KCuSe (P63/mmc): theory against experiment

Lattice constant a: calculated: HSE06 4.199 Å; r²SCAN 4.157 Å | measured: 4.18 Å
Volume: calculated: GGA-PBEsol 23.55 Å³/atom; HSE12 24.62 Å³/atom; PET-OMAD-S (machine-learned potential) 23.43 Å³/atom; HSEsol 23.59 Å³/atom; optB86b-vdW 23.98 Å³/atom; LDA 22.16 Å³/atom; HSE06 24.65 Å³/atom; r2SCAN+D4 23.71 Å³/atom; r2SCANh 24.06 Å³/atom; vdW-DF3-opt2 23.86 Å³/atom; PET-MAD-S 1.6 (machine-learned potential) 24.26 Å³/atom; r2SCAN+rVV10 23.54 Å³/atom; r²SCAN 24.08 Å³/atom; GGA-PBE 25.05 Å³/atom | measured: 24.06 Å³/atom (diffraction)
Lattice constant c: calculated: r²SCAN 9.654 Å; HSE06 9.694 Å | measured: 9.54 Å